{"formula": "SbAs3S6", "sg": "Pc", "xc": "r²SCAN+rVV10", "atomic volume [A^3/atom]": 25.6}
{"formula": "Y2O2Se", "sg": "P-3m1", "xc": "r²SCAN", "atomic volume [A^3/atom]": 17.3}
{"formula": "NaLuMgCN2F4", "sg": "Pnma", "xc": "r²SCAN", "atomic volume [A^3/atom]": 14.0}
{"formula": "ordoñezite (ZnSb2O6)", "experimental value": "volume = 11.19 Å³/atom (diffraction)", "xc": "r²SCAN", "atomic volume [A^3/atom]": 11.3}